O₂V(R)
functional: AM05
volume: 9.7 Å³/atom
measured: volume 9.77 Å³/atom (diffraction)

tetragonal F₂Zn
functional: SevenNet-l3i5 (machine-learned potential)
polycrystalline shear modulus in the Voigt-Reuss-Hill approximation: 32.61 GPa
aggregate Young's modulus Y (VRH): 88.01 GPa
elastic stiffness constant C11: 110.7 GPa
elastic stiffness constant C12: 83.23 GPa
elastic stiffness constant C13: 82.19 GPa
elastic stiffness constant C33: 180.3 GPa
measured: shear modulus 39.37 GPa (rutile, 296 K, Hill average from single-crystal elastic constants, ultrasonic pulse), C11 125.5 GPa, C12 91.8 GPa, C13 83 GPa, C33 192.2 GPa

GaIn₂N₄Sc in No. 156
functional: MACE-MPA-0+D3(BJ) (machine-learned potential)
volume: 14.2 Å³/atom

Mg₃O₄Zn in No. 44, ε_[100] = +1%, uniaxial
functional: rigid-ion Morse (force field)
E_strain: 0.183 meV atom⁻¹
stress along the uniaxial loading direction (positive for tension): 0.508 GPa

Cl₂Cu, two-dimensional structure, +1% in-plane biaxial strain
functional: GGA-PBE
electron affinity (EA): 6.39 eV

HfO2 in P42/nmc
functional: revPBE
calculated E_gap: 4.73 eV
measured: HfO2 (amorphous): band gap 5.7 eV (electron energy loss spectroscopy)

Al2PAs in R3m, +2.4% biaxial strain in the (0001) plane
functional: HSE06@PBE
calculated E_gap: 2.03 eV

Bi₄GeSe₄SnTe₄, two-dimensional structure
functional: GGA-PBEsol
average nearest-neighbor distance: 2.897 angstrom
thickness excluding van der Waals radii: 10.84 angstrom
length of lattice vector a: 4.204 angstrom
lattice constant b: 7.291 angstrom
mean first-shell distance at the Bi site: 2.980 angstrom

CHf in No. 194
functional: MACE-MPA-0 (machine-learned potential)
heat of formation: -0.70 eV/atom
measured: CHf (cubic, Fm-3m): formation enthalpy -225.9 kJ/mol (298 K)

2H-CSi in No. 186, ε_[1-100] = -3%, uniaxial
functional: GFN1-xTB (tight binding)
E_strain: 11.49 meV atom⁻¹
stress along the uniaxial loading direction (positive for tension): -10.84 GPa

Bi₂STe₂, two-dimensional structure, +3.6% uniaxial strain along the shortest lattice vector
functional: GGA-PBE
directionally averaged hole effective mass (harmonic mean): 0.253 m0
E_strain: 6.890 meV atom⁻¹
uniaxial stress as force per unit width (positive for tension): 1.992 N/m

CsCl-type AlPt
functional: PET-OMat-S (machine-learned potential)
remark: without LO-TO splitting
maximum zone-center phonon frequency (no LO-TO splitting): 209 1/cm

PbGe3 in R3m
functional: PET-OMAD-S (machine-learned potential)
polycrystalline shear modulus in the Voigt-Reuss-Hill approximation: 18.64 GPa
aggregate Young's modulus Y (VRH): 49.45 GPa
elastic stiffness constant C11: 74.44 GPa
elastic stiffness constant C12: 34.20 GPa
elastic stiffness constant C13: 31.42 GPa
elastic stiffness constant C33: 85.50 GPa

hcp In in P63/mmc
functional: SCAN
electronic density of states near the Fermi level (within about 0.2 eV): 0.437 states/eV per atom
mean carrier speed at the Fermi energy: 14.52 10⁵ m/s

GeSiSn₂ in No. 160, ε = -3% along [0001], all other strain components zero
functional: GGA-PBEsol
remark: doubtful
mean carrier speed at the Fermi energy: 4.447 10⁵ m/s

MgO₂Zn in No. 115, at 4 GPa
functional: GGA-PBEsol
volumetric strain: -2.801 %